First-principles data

Calculations on BaCu2O4 in Fmmm, orthorhombic with r2SCAN+U yield a bulk modulus K of 67 GPa.
Calculations on Mg2W3O8 in P63mc, hexagonal (temperature: 300, mass of: W, mass: 27.0) with Boltzmann equation in r2SCAN, with W's mass set to 27 yield a relative coherence contribution to the lattice thermal conductivity at 300 K (BTE, r2SCAN, one element's mass changed) of 1.53 %, a relative weight of four-phonon processes in the scattering of heat-conducting phonons at 300 K after changing the mass of one atomic species (r2SCAN Boltzmann transport) of 2.0 %, a phonon MFP at 50% κL accumulation at 300 K from the r2SCAN BTE with the atomic mass of one element modified of 71.5 nm, a BTE-calculated LTC along the a axis at 300 K using r2SCAN with one element assigned a different mass of 30.33 W m⁻¹ K⁻¹, a b-axis lattice thermal conductivity at 300 K (BTE, r2SCAN) with the atomic mass of one element changed of 30.33 W m⁻¹ K⁻¹ and a κL along c at 300 K (r2SCAN BTE, mass of one atomic species changed) of 15.41 W m⁻¹ K⁻¹.
With r²SCAN, we obtain for IrSi3As3 in P21, monoclinic a theoretical density of 6.38 g/cm^3 and a cohesive energy per atom of 4.55 eV atom⁻¹.
Calculations on BaAg2 in P6/mmm, hexagonal with r2SCAN+rVV10 yield a formation energy of -0.26 eV atom⁻¹.
Calculations on Rh7Ag2In8 in I4/mmm with r²SCAN yield a formation energy of -0.42 eV atom⁻¹.
With r²SCAN, we obtain for PaCoGe in Pnma, orthorhombic a theoretical density of 10.95 g/cm^3 and a cohesive energy per atom of 5.55 eV atom⁻¹.
With HSE06, we obtain for Li2CuAgH4 in I-42m, tetragonal a volume per atom of 9.5 Å^3/atom.
Calculations on Zr7B10S2 in P-3m1 with r²SCAN yield a computed energy band gap of 0.00 eV.
With r2SCAN+DMFT at 600 K with no U on the anions and a fixed double counting, paramagnetic, with an assumed rate for phonons, we obtain for 9R-BaRuO3 (double counting: fixed, bands: r2scan, kelvin: 600) (remark: with mostly assumed scattering) a DMFT resistivity in the paramagnetic state at 600 K of 225 micro-ohm cm and a paramagnetic DMFT Seebeck coefficient at 600 K of 35 μV/K.
Calculations on La4Ti3O12 in R-3, rhombohedral with PBEsol (remark: without LO-TO splitting) yield a highest-frequency Γ mode without LO–TO splitting of 747 cm-1.
Calculations on hexagonal BaAl2O4 in P63, hexagonal with r²SCAN yield a volume per atom of 14.9 Å^3/atom. Measurements on it find a volume of 14.95 Å³/atom (diffraction).
With HSE06, we obtain for Sr3In2O6 in I4/mmm, tetragonal a net magnetic moment μ of 0.00 μB per atom.
Calculations on Ca2Ti3O8 in C2/m, monoclinic with r2SCAN+rVV10 yield a theoretical density of 3.69 g/cm^3, an energy above the lowest-energy combination of other phases of 19 meV atom⁻¹ and a cohesive energy per atom of 6.69 eV atom⁻¹.
Calculations on NOF3 in R3m, rhombohedral with the Bethe-Salpeter equation for an X-ray absorption spectrum (on r2SCAN's bands) yield a σ_abs at the first N K-edge XAS peak (BSE) of 18.55 Mb.
Calculations on the (010) facet of Cd2GaSbS2 in Cmc21, orthorhombic with r2SCAN+rVV10 yield a surface energy γ of 0.53 J m⁻².
With r2SCAN with the gap of HSE06, with independent particles, we obtain for La2HfTiO4N2 in Pc, monoclinic a film extinction coefficient at 532 nm of 0.00 and a refractive index n of the film at 532 nm of 2.57.
Calculations on Zn2PtO4 in P4122, tetragonal (temperature: 300) with HSE06 yield a phonon thermal conductivity in the direction of highest conductivity at 300 K from HSE06 Boltzmann transport calculations of 21.34 W m⁻¹ K⁻¹, a HSE06-BTE average κ_lat at 300 K with no isotope scattering of 19.93 W m⁻¹ K⁻¹, a 4ph share of the total scattering rate of heat-carrying phonons at 300 K (HSE06 phonon BTE) of 4.4 %, a Λ50 at 300 K (phonon BTE, HSE06) of 252.9 nm, an a-axis lattice thermal conductivity at 300 K (BTE, HSE06) of 18.91 W m⁻¹ K⁻¹ and a lattice thermal conductivity κb at 300 K from HSE06 BTE calculations of 18.91 W m⁻¹ K⁻¹.
Calculations on Sr3Ca2Ge in P4132, cubic with r²SCAN yield a formation energy of -0.18 eV atom⁻¹.
With HSE06+D3, we obtain for InAsSe in Pnma, orthorhombic a HSE06 maximum zone-center phonon frequency without the non-analytical term correction of 273 cm-1, a relative contribution of the most intense peak to the total infrared intensity at the HSE06 level of 35 %, an IR intensity of the strongest mode (HSE06) of 164 km/mol per formula unit, a volume-normalized sum of all IR mode intensities calculated with HSE06 of 6.32 km/mol per Å³ and a HSE06 frequency of the most intense IR mode of 189 cm-1.
Calculations on BPH4 in Amm2, orthorhombic with HSE06 yield a computed energy band gap of 5.90 eV.
Calculations on LaC2 in Immm, orthorhombic with Meep, on r2SCAN yield a wire-grid polarizer extinction ratio at 193 nm of 28.9 dB and a wire-grid polarizer transmittance at 193 nm of 27 %.
With time-dependent r2SCAN, we obtain for Re8OsIr in Amm2, orthorhombic a main EELS peak energy (TDDFT) of 29.2 eV.
With scattering in proportion to the density of states in r2SCAN with spin-orbit coupling, we obtain for HfTeS in P2/m, monoclinic (temperature: 600, doping: 20) a Seebeck coefficient at 600 K and an electron concentration of 10²⁰ cm⁻³ with a scattering rate proportional to the density of states of 108 μV/K and a S (p = 10²⁰ cm⁻³, T = 600 K, τ⁻¹ ∝ DOS) of 76 μV/K.
With HSE06, we obtain for SrLaTiTaO4N2 in P21, monoclinic a computed Eg^dir of 2.80 eV, a bandgap calculated with spin–orbit coupling (SOC) of 2.66 eV, a theoretical density of 7.22 g/cm^3 and an energy above the lowest-energy combination of other phases of 27 meV atom⁻¹.